Computed values

crystal; symmetry; case; method; remark; volume per atom [Å³/atom]; experimental value
CaPdAs; P-6m2, #187; -; LAK; -; 22.0; -
PtCuNi; P3m1, #156; -; HSE06; doubtful; 13.3; -
stannite-type Cu2ZnGeS4; -; -; HSE06; -; 18.8; -
Fe3Co2; P-3m1, #164; under biaxial strain of -3% in the (0001) plane; MEAM (force field); -; 12.5; -
BaY2Se3; P-3m1; P-3m1 order; r2SCAN; -; 27.3; -
LaRuSn; P4/nmm, #129; -; r2SCAN; -; 25.3; -
Ga2STe2; Imm2; -; HSE06; -; 29.4; -
cubic MgO2; -; -; MACE-MPA-0 (machine-learned potential); -; 9.9; -
Ca4GeTe2S3; C2, #5; uniaxial strain ∥ [100]: -2.4%; PBEsol; -; 25.3; -
SrPbW2S8; I-4; -; PBEsol; -; 24.9; -
C8H18N2O4; C2/m; at 6 GPa; HSE06+D3(BJ); -; 6.6; C8H18N2O4 (C2/m) at ambient pressure: volume 8.38 Å³/atom (298 K, diffraction)
CaMn2NbO6; P1, #1; -; CHGNet 0.3.0 (machine-learned potential); -; 12.5; -
Ta3Ru4Zn; R-3m; -; HSE06; -; 15.0; -
Cr; Im-3m, #229; -; MEAM (force field); -; 12.0; volume 11.99 Å³/atom (diffraction)
Rb2UO4; I4/mmm; -; LDA+SOC; -; 17.8; -
NbO2; I4_1/amd, #141; under biaxial strain of +1.5% in the (001) plane; r2SCAN; -; 12.1; unstrained NbO2 (I41/a): volume 11.72 Å³/atom (diffraction)